Calculations on Pt$_3$AlPb$_2$I$_2$ [Imm2] with rev-vdW-DF2 yield a near-Fermi-level density of states (DOS, window half-width ≈ 0.2 eV) of 0.391 states/eV per atom.
Calculations on PrSc$_3$B$_4$O$_{12}$ [R32] with GGA-PBEsol yield a V/N of 11.0 Å^3/atom. Measurements on PrSc3B4O12 (C2/c) find a volume of 11.00 Å³/atom (diffraction).
Calculations on KLaSn$_2$O$_6$ [P4/mmm] (+1.6% biaxial strain parallel to (001)) with r²SCAN yield an a-axis lattice constant of 4.120 Å, a c of 8.092 Å, a density of 6.184 g/cm^3, a mean nearest-neighbour distance of 2.198 Å, a min. Sn–1NN distance of 1.998 Å and a longest Sn bond length in the first coordination shell of 2.079 Å.
Calculations on LiC [Immm] with GGA-PBEsol yield a V/N of 11.6 Å^3/atom. In experiments on LiC (Immm), the volume is 11.99 Å³/atom (diffraction).
Calculations on PbSnAs$_2$ [R3m] with PBE+D3(BJ) yield a V/N of 33.7 Å^3/atom.
With DFT-LDA, we obtain for cubic ZrO$_2$ [Fm$\bar{3}$m] a computed direct gap E$_g$,dir of 3.679 eV. In experiments on ZrO2 (monoclinic, P21/c), the smallest direct gap is 5.3 eV (electron energy loss spectroscopy).
With DFT-LDA, we obtain for CdScS$_2$Cl [P2/m] an a-axis lattice constant of 3.870 Å, a cell parameter along the b axis of 3.586 Å, a c of 7.881 Å, a density of 4.022 g/cm^3, a mean nearest-neighbour distance of 2.524 Å and a conventional unit-cell parameter β of 104.1 degrees.
With rev-vdW-DF2, we obtain for Bi3SbTe6 [Pm] (+2.4% uniaxial strain along [100], other dimensions held) an E(ε) − E(0) of 4.049 meV per atom and an axial stress under uniaxial loading (tensile positive) of 1.549 GPa.
Calculations on rutile NbO$_2$ with MACE-MPA-0 (machine-learned potential) yield a V/N of 12.2 Å^3/atom. In the lab, NbO2 (I41/a) shows a volume of 11.71 Å³/atom (diffraction).
Calculations on Hf$_3$Nb$_3$C$_4$ [P3m1] with GGA-PBEsol yield a near-Fermi-level density of states (DOS, window half-width ≈ 0.2 eV) of 0.499 states/eV per atom.
Calculations on CaMnSe$_3$ [I4/m] ((110)-plane biaxial strain: +1.5%, cell clamped out of plane) with GGA-PBE (remark: not the ground state; doubtful: the cell's symmetry or starting geometry may have kept it from a lower structure) yield a near-Fermi-level density of states (DOS, window half-width ≈ 0.2 eV) of 0.339 states/eV per atom, a largest local magnetic moment (spin contribution) of 3.058 μ_B and an E(ε) − E(0) of 3.657 meV per atom.
Calculations on MoSi2-type TaNi$_2$ with GGA-PBE yield an E$_f$ of -0.34 eV atom⁻¹.
With r²SCAN, we obtain for GeSi15 [Amm2] (+0.5% biaxial strain in the (010) plane) an a-axis lattice constant of 7.755 Å, a cell parameter along the b axis of 7.694 Å, a c of 10.95 Å, a density of 2.511 g/cm^3, a mean nearest-neighbour distance of 2.360 Å and a min. Ge–1NN distance of 2.395 Å.
Calculations on rock-salt InSb [Fm-3m] (+1.5% biaxial strain in the (001) plane) with r²SCAN yield a density of 6.808 g/cm^3, a mean nearest-neighbour distance of 3.023 Å, a min. In–1NN distance of 3.023 Å, a longest In bond length in the first coordination shell of 3.089 Å and an ε$_⊥$ (normal to the (001) plane) of -0.697 %. When unstrained InSb (zincblende, F-43m) is measured, the density is 5780 kg/m³ (298 K).
Calculations on In$_2$TeS [Fmmm] (+3.6% [100]/[010] shear strain) with GGA-PBE yield an E(ε) − E(0) of 0.958 meV per atom and a shearing stress (τ) of 0.270 GPa.
Calculations on Ga$_2$AlAs$_3$ [P3m1] with RPBE yield a computed E$_g$ of 0.50 eV.
Calculations on Pb2HfTiO6 [P4/mmm] (at 3 GPa) with GGA-PBEsol yield an a-axis lattice constant of 4.014 Å, a c of 7.944 Å, a density of 9.560 g/cm^3, a mean nearest-neighbour distance of 2.126 Å, a min. Pb–1NN distance of 2.760 Å and a longest Pb bond length in the first coordination shell of 2.888 Å.
With GGA-PBE, we obtain for CuAu-I ordered InGaAs2 [P-4m2] a V/N of 26.6 Å^3/atom.
Calculations on Sn$_4$S$_3$Se$_4$Te [P3m1] (uniaxial strain ∥ [0001]: -3%) with rev-vdW-DF2 yield a near-Fermi-level density of states (DOS, window half-width ≈ 0.4 eV) of 0.192 states/eV per atom, an E(ε) − E(0) of 2.220 meV per atom and an axial stress under uniaxial loading (tensile positive) of -0.938 GPa.
Calculations on GaAlN$_2$ [Pmn2$_1$] (at 2 GPa) with TPSS yield a computed direct gap E$_g$,dir of 2.859 eV.
Calculations on KBiO2 [R-3m] with SevenNet-l3i5 (machine-learned potential) (remark: without LO-TO splitting) yield a maximum zone-center phonon frequency (no LO-TO splitting) of 397 1/cm.
With PET-OMAD-S (machine-learned potential), we obtain for Li$_2$TiWO$_6$ [R3] a c$_{44}$ of 58.29 GPa, a Hill-averaged Poisson ratio of 0.255, an isotropic aggregate V$_P$ of 6.050 km s⁻¹, a polycrystalline shear wave velocity of 3.472 km s⁻¹ and a Debye temperature Θ$_D$ from the average sound velocity of 533.8 K.
With rVV10, we obtain for PbGeSe2 [P4mm] an a-axis lattice constant of 5.173 Å, a c of 4.127 Å, a density of 6.583 g/cm^3 and a mean nearest-neighbour distance of 2.831 Å.
Calculations on Sb2Cl3Br3 [Pm] with HSE03 yield a computed direct gap E$_g$,dir of 3.505 eV.
Calculations on a two-dimensional crystal of InGaS$_2$ (constrained to the InGaSe$_2$ lattice) with GGA-PBE yield an ionization potential (IP) of 6.06 eV.
With GGA-PBEsol, we obtain for VTaO4 [I-4m2] (-2% biaxial strain in the (110) plane) an a-axis lattice constant of 3.877 Å, a c of 9.463 Å, a density of 6.915 g/cm^3, a mean nearest-neighbour distance of 1.970 Å, a min. V–1NN distance of 1.974 Å and a longest V bond length in the first coordination shell of 2.038 Å.
With r²SCAN0, we obtain for SnSiGe$_2$ [Pmm2] (-2% biaxial strain parallel to (010)) (remark: doubtful: the step to a band edge, which was taken from another method's bands, may not hold here) a computed E$_g$ of 1.00 eV.
Calculations on HfTi$_3$O$_8$ [Cmmm] ((100)-plane biaxial strain: +3%, cell clamped out of plane) with r²SCAN yield a mean nearest-neighbour distance of 1.999 Å, a min. Ti–1NN distance of 1.967 Å and a longest Ti bond length in the first coordination shell of 2.098 Å.
With WC, we obtain for LaAu$_2$Si$_2$ [I4/mmm] (constrained to the LaMn$_2$Si$_2$ lattice) a computed E$_g$ of 0.00 eV.
Calculations on YAgSn [P$\bar{6}$2m] with r²SCAN yield an E$_f$ of -0.66 eV atom⁻¹.
With GGA-PBEsol, we obtain for alpha-quartz SiO$_2$ (remark: doubtful) a directionally averaged hole effective mass (harmonic mean) of 3.267 mₑ.
Calculations on YAlN$_2$ [P4/mmm] with LAK yield an E$_f$ of -1.08 eV atom⁻¹.